Within a Pourbaix diagram (r2SCAN, with tabulated energies of ions and oxides), CuBaO2 (Cmcm) (pH: 12) is found to have a ΔG_pbx (pH 12, 1.23 V) of 0.37 eV per atom, a proportion of atoms other than O and H forming aqueous or gaseous species at 1.23 V and pH 12 of 50 % and a volume of oxygen-bearing solid decomposition products relative to the original volume at 1.23 V and pH 12 of 0.3.